Simulation summary

According to PBE, DyAuGa in Pnma has a density of 11.38 g/cm³, an energy above competing phases of -41 meV/atom and a states at Fermi level of 0.45 per eV per atom.

At the diffusion Monte Carlo on cohesion (with LDA's fixed nodes) level, KClF₂ in I4/mcm shows a cohesive energy by diffusion Monte Carlo of 2.57 eV per atom.

According to PBE, GdScO₃ in Pnma has a computed least direct gap of 3.33 eV.

At the PBE level, RbAuS in Cmcm shows a density of 5.34 g/cm³, an energy above competing phases of -25 meV/atom and a cohesive energy of 3.07 eV/atom.

According to r2SCAN with spin-orbit coupling, LaBi3O2Se4 in R3m has a Rashba coefficient of the conduction edge in r2SCAN of 0.84 eV Å, a share of the conduction edge's spins on one axis in r2SCAN of 50 %, an overall share of the conduction edge's spins on one axis in r2SCAN of 50 % and a valley splitting of the valence edge in r2SCAN of 0.000 meV.

At the r2SCAN+U level, Na₂MnScO₃F in P6₃mc shows a formation energy of -2.8 eV/atom.

At the r2SCAN+U level, MnTiO₃ in Pnma shows a magnetic moment of 0.0 μB/atom.

According to PBEsol, α-quartz GeO2 in P3121 (compare: structure) has a volume in PBEsol of 13.64 Å³ per atom and a formation energy in PBEsol of -1.659 eV per atom. In experiments on GeO2 (P3121), the volume is 13.53 Å³/atom (diffraction) and the formation enthalpy is -550 kJ/mol (298 K, thermochemical tables).

According to r2SCAN+U, NaV2SiO6 in Cc has a density of 3.63 g/cm³.

At the r2SCAN level, YAu₂Si₂ in I4/mmm (without spin polarization) shows a volume of 18 Å³/atom.

At the r2SCAN level, KSrP in F4̄3m shows a density of 2.58 g/cm³ and a cohesive energy of 2.85 eV/atom.

According to HSE06, CsLiSO₄ in P31c has a computed band gap of 7.2 eV.

At the rev-vdW-DF2 level, Bi2Po3 in R-3m shows an exfoliation energy of 23.9 meV/Å².

At the HSE06 level, TlLuO₂ in R3̄m shows a computed band gap of 2.0 eV.

At the r2SCAN level, Li₄NiCuN₂ in P6/mmm shows a density of 3.44 g/cm³, an energy above competing phases of 46 meV/atom, a cohesive energy of 3.40 eV/atom and a states at Fermi level of 0.23 per eV per atom.

At the HSEsol level, Cs₂RbI₃ in P4/mmm shows a computed least direct gap of 4.82 eV, a computed band gap with spin-orbit coupling of 4.47 eV, a density of 4.54 g/cm³ and an energy above competing phases of 10 meV/atom.

At the PBE level, LiPtSi in P4/nmm shows a magnetic moment of 0.0 μB/atom.

According to r2SCAN, DyZnGa₂Ge₃ in P1 has a formation energy of -0.2 eV/atom.

According to r2SCAN, ZrRh₂Si₂ in I4/mmm has a volume of 15 Å³/atom.

At the r2SCAN level, TlSbSe₂ in P2₁/c shows a bulk modulus of 19 GPa.

According to r2SCAN, LiCu₂PS₄ in Pmn2₁ has a volume of 18 Å³/atom.

At the r2SCAN+rVV10 level, Cs₂Rb₃K₄As₃ in P3̄m1 shows a bulk modulus of 17 GPa.

At the r2SCAN+U level, Sr₄Fe₂Ti₂O₁₁ in Cmmm shows a volume of 12 Å³/atom.

At the HSE06 level, KFeS2 in C2/c shows a computed band gap of 2.4 eV. Measurements on it find a band gap of 0.35 eV.

According to r2SCAN, RbCdBr₃ in I4/mcm has a formation energy of -1.4 eV/atom. Measurements on RbCdBr3 (Pnma) find a formation enthalpy of -727 kJ/mol, or -1.507 eV per atom (by solution calorimetry).

According to r2SCAN, MoOsSi in Pnma has a largest atomic moment of 0.73 μB, a magnetisation of 0.00 T, a size of the spin polarisation at Fermi level of 0.0 % and a lead of parallel spins over the best other order of -20 meV per magnetic atom.

According to r2SCAN, Mg₂NI in Pna2₁ has a volume of 22 Å³/atom.

At the r2SCAN+U+rVV10 level, Mn₂FeCl₆ in Pnnm shows a largest altermagnetic splitting of 0.45 eV, a mean altermagnetic splitting of 0.094 eV and a lead of the best altermagnetic order over the best other of 10.9 meV per magnetic atom.

At the HSE06 level, α-NaMnO2 in C2/m shows a formation energy of -1.9 eV/atom.

At the r2SCAN level, Rh₃CdB in Pm3̄m shows a formation energy of -0.2 eV/atom.

At the r2SCAN level, Na2SiO3 in C2/m shows a density of 3.57 g/cm³, an energy above competing phases of 241 meV/atom and a cohesive energy of 4.87 eV/atom. As measured, Na2SiO3 (Cmc21) has a density of 2.614 g/cm³.

According to PBE, Li2FeNbO6 in R3 has a magnetic moment of 0.0 μB/atom.